First-principles data

Cd2ZnSe3 in I-4m2 was studied in r²SCAN, where its lattice constant a equals 4.209 Å, its lattice constant c equals 18.10 Å, its density equals 5.459 g/cm³, its mean distance to the nearest neighbour equals 2.564 Å, its shortest distance from Se to its first shell of neighbours equals 2.484 Å and its longest distance from Se to its first shell of neighbours equals 2.647 Å.

BaLaSi2 in Cmcm was studied in r²SCAN, where its lattice constant a equals 4.667 Å, its lattice constant b equals 14.85 Å, its lattice constant c equals 6.753 Å, its density equals 4.719 g/cm³ and its mean distance to the nearest neighbour equals 2.881 Å.

Lu2CCl2 in R-3m (at 3 GPa) was studied in r2SCAN+D3(BJ), where its lattice constant a equals 3.542 Å, its lattice constant c equals 26.12 Å, its density equals 7.600 g/cm³, its mean distance to the nearest neighbour equals 2.515 Å, its shortest distance from C to its first shell of neighbours equals 2.415 Å and its longest distance from C to its first shell of neighbours equals 2.415 Å. When Lu2CCl2 (3-layer polytype, R-3m) at ambient pressure is measured, a = 3.602, c = 27.16 Å (X-ray diffraction).

Within r²SCAN, ilmenite-type ZnSiO3 (at 5 GPa) is found to have a lattice constant a of 4.720 Å, a lattice constant c of 13.63 Å, a density of 5.360 g/cm³, a mean distance to the nearest neighbour of 1.800 Å, a shortest distance from Si to its first shell of neighbours of 1.760 Å and a longest distance from Si to its first shell of neighbours of 1.805 Å. In the lab, ZnSiO3 (ilmenite, R-3) at ambient pressure shows a = 4.746, c = 13.757 Å and a density of 5.253 g/cm³ (X-ray density, powder X-ray diffraction).

Within r²SCAN, Tl2PdCl3Br in Amm2 (-0.8% uniaxial strain along [001]) is found to have a lattice constant a of 4.245 Å, a lattice constant b of 10.48 Å, a lattice constant c of 9.979 Å, a density of 5.248 g/cm³, a mean distance to the nearest neighbour of 2.614 Å and a shortest distance from Cl to its first shell of neighbours of 2.317 Å.

Within r²SCAN, SnC in P4_2/mnm is found to have a lattice constant a of 6.148 Å, a lattice constant c of 3.566 Å, a density of 6.442 g/cm³, a mean distance to the nearest neighbour of 2.158 Å, a shortest distance from C to its first shell of neighbours of 2.158 Å and a longest distance from C to its first shell of neighbours of 2.215 Å.

Within HSE06+D3, TiSeHI in Cm is found to have a lattice constant a of 3.478 Å, a lattice constant c of 20.98 Å, a density of 5.775 g/cm³, a mean distance to the nearest neighbour of 2.341 Å and a mean distance from Ti to its 3 nearest neighbours of 2.010 Å.

Within r²SCAN, Sc4ZrZn in P4/mmm is found to have a lattice constant a of 3.262 Å, a lattice constant c of 12.76 Å, a density of 4.114 g/cm³, a mean distance to the nearest neighbour of 3.024 Å and a mean distance from Zn to its 8 nearest neighbours of 2.860 Å.